Ni$_{2}$Co$_{2}$RuSi$_{10}$ in R3m, +1.2% uniaxial strain parallel to [0001] by SevenNet-l3i5 (machine-learned potential) -> mean atomic volume 13.4 Å³ per atom
In$_{3}$LaY$_{4}$O$_{12}$ in P$\bar{1}$ by DFT-PBEsol -> mean atomic volume 13.6 Å³ per atom
PS3F in Pc by HSE06+D3 -> mean atomic volume 24.0 Å³ per atom
NbV7B8 in C2, +1% biaxial strain in the (001) plane by DFT-r2SCAN -> mean atomic volume 9.5 Å³ per atom
AgBaBr$_{6}$ in C2/m by OFR2 -> mean atomic volume 30.1 Å³ per atom
AlCr$_{4}$CuSe$_{8}$ in F$\bar{4}$3m, -1% uniaxial strain parallel to [110] by DFT-PBEsol -> mean atomic volume 19.8 Å³ per atom
AgPd$_{2}$RhMg$_{4}$ in R$\bar{3}$m by DFT-r2SCAN -> mean atomic volume 15.9 Å³ per atom
Mn$_{2}$TaS$_{6}$ in C2/m, NSP calculation by r²SCAN+D3(BJ) -> mean atomic volume 16.7 Å³ per atom
AgCuCo$_{6}$ in Pmm2, 7.5 GPa by DFT-r2SCAN -> mean atomic volume 11.3 Å³ per atom
C$_{7}$H$_{6}$N$_{4}$S in P$\bar{1}$, 0.5 GPa by r²SCAN+D4 -> mean atomic volume 10.3 Å³ per atom; vs experimental value: C7H6N4S (P-1) at ambient pressure: volume = 11.13 Å³/atom (100 K, diffraction)
C4H3N3 in Pc, at 3 GPa by r²SCAN+D3(BJ) -> mean atomic volume 8.9 Å³ per atom; vs experimental value: C4H3N3 (Pc) at ambient pressure: volume = 10.74 Å³/atom (158 K, diffraction)
antiperovskite SnSr$_{3}$O, under biaxial strain of -3% in the (001) plane by DFT (LDA) -> mean atomic volume 24.2 Å³ per atom
Al$_{3}$Ni$_{5}$ in P3m1, FM ordering by optPBE-vdW -> mean atomic volume 12.5 Å³ per atom
Sn$_{2}$ZrHf$_{5}$Ge in Amm2 by SevenNet-0 (machine-learned potential) -> mean atomic volume 21.6 Å³ per atom
Co4Hf2Si3Ge in Amm2 by DFT-PBEsol -> mean atomic volume 13.2 Å³ per atom
TiLa$_{2}$SrO$_{6}$ in R$\bar{3}$ by SevenNet-l3i5 (machine-learned potential) -> mean atomic volume 15.1 Å³ per atom
AgC$_{2}$N$_{3}$ in Pnma, under biaxial strain of -3% in the (001) plane by SevenNet-l3i5 (machine-learned potential) (remark: doubtful: it relaxed to a cell whose proportions differ from the given one's by over 8%) -> mean atomic volume 17.5 Å³ per atom; vs experimental value: unstrained AgC2N3 (Pnma): volume = 14.53 Å³/atom (diffraction)
TaTiZr$_{4}$N$_{6}$ in Amm2 by DFT-r2SCAN -> mean atomic volume 11.4 Å³ per atom
SnAgY in P6$_{3}$mc, under biaxial strain of +2.4% in the (0001) plane by SevenNet-0 (machine-learned potential) -> mean atomic volume 24.6 Å³ per atom
CSe$_{2}$ in P4$_{2}$/mnm, 1 GPa by r²SCAN+D4 -> mean atomic volume 27.3 Å³ per atom
Sr2MnWO6 in P21/c, +0.8% biaxial strain in the (100) plane by CHGNet 0.3.0 (machine-learned potential) (remark: not the ground state) -> mean atomic volume 13.6 Å³ per atom; vs experimental value: unstrained Sr2MnWO6 (P21/c): volume = 12.92 Å³/atom (diffraction)
Pt$_{4}$Sr$_{2}$Si$_{3}$ in I$\bar{4}$m2, under biaxial strain of -3% in the (100) plane by DFT-r2SCAN -> mean atomic volume 19.0 Å³ per atom
ordered In$_{0.25}$Al$_{0.75}$As in Pmmm by DFT-PBEsol -> mean atomic volume 19.3 Å³ per atom
In3Ga2BSb6 in P3m1, +2% biaxial strain in the (11-20) plane by DFT-PBEsol -> mean atomic volume 30.3 Å³ per atom
CdCu$_{4}$Ti in F$\bar{4}$3m by DFT-r2SCAN -> mean atomic volume 13.5 Å³ per atom
Rh$_{2}$MnSb in I4/mmm by DFT-r2SCAN -> mean atomic volume 15.3 Å³ per atom
NiCo$_{2}$Mo$_{3}$ in P$\bar{6}$m2 by DFT-HSE06 (remark: doubtful) -> mean atomic volume 13.5 Å³ per atom
Ga2PAs in Cm, +1% biaxial strain in the (010) plane by DFT-r2SCAN -> mean atomic volume 21.8 Å³ per atom
InCuMgTe$_{3}$ in Cm by DFT-r2SCAN -> mean atomic volume 31.5 Å³ per atom
KH2PO3Se in Cm by MACE-MPA-0 (machine-learned potential) -> mean atomic volume 16.1 Å³ per atom
Ga$_{2}$PtPd$_{2}$ in C2 by DFT-PBEsol -> mean atomic volume 15.2 Å³ per atom
GaNb$_{3}$N in Cmcm by DFT-HSE06 -> mean atomic volume 14.3 Å³ per atom